Calculated properties

We ran r²SCAN on RbAg3Au2 (Cmcm) and found that its cell volume per atom is 24.0 Å³/atom. We ran r²SCAN on GaZnON (No. 156) and found that its cell volume per atom is 11.6 Å³/atom. When spinel Rh$_{2}$MgO$_{4}$ (No. 227) is calculated with r²SCAN, the cell volume per atom is 11.1 Å³/atom. As measured, it has a volume of 11.08 Å³/atom (diffraction). We ran r2SCAN+rVV10 on Mg2Ti6Zn (I4/mmm) and found that its cell volume per atom is 17.7 Å³/atom. When Ca$_{7}$Si$_{16}$O$_{39}$ (No. 148) is calculated with r²SCAN, the cell volume per atom is 15.5 Å³/atom. When SnAlIn$_{3}$LiSb$_{3}$ (No. 8) is calculated with r²SCAN, the cell volume per atom is 30.7 Å³/atom. When Zn$_{3}$Hg$_{3}$Se$_{2}$S$_{4}$ (No. 115) is calculated with r²SCAN, the cell volume per atom is 23.6 Å³/atom. When Pd$_{5}$RbSb$_{3}$ (No. 63) is calculated with r²SCAN, the cell volume per atom is 21.8 Å³/atom.